With r2SCAN meta-GGA, we obtain for TiFe₃Ba₄O₁₂ (space group P3m1, #156) (remark: the magnetic order is undecided) a largest atom-resolved magnetic moment of 3.53 μB, a spontaneous magnetization of 0.17 T and a lowest energy among non-FM spin configurations, referenced to FM of -47 meV per magnetic atom.
Calculations on Fe₂Sr₃O₅Cl₂ (space group I4/mmm, #139) with r2SCAN+rVV10 yield a largest atom-resolved magnetic moment of 3.59 μB, a spontaneous magnetization of 0.00 T and a lowest energy among non-FM spin configurations, referenced to FM of -380.5 meV per magnetic atom. In experiments on Fe2Sr3O5Cl2 (I4/mmm), the ordered moment is 4.4 μB (for Fe, at a low temperature, by neutron diffraction, on a powder).
Calculations on LiTiTe2 (space group P-3m1) with DFT (PBE) yield a largest atom-resolved magnetic moment of 0.77 μB, a spontaneous magnetization of 0.11 T, an absolute spin polarisation at the Fermi level of 32 % and a lowest energy among non-FM spin configurations, referenced to FM of 3 meV per magnetic atom.
Calculations on LiFeCr4S8 (space group F-43m) with r2SCAN meta-GGA yield a largest atom-resolved magnetic moment of 3.53 μB, a spontaneous magnetization of 0.33 T and a lowest energy among non-FM spin configurations, referenced to FM of -106 meV per magnetic atom.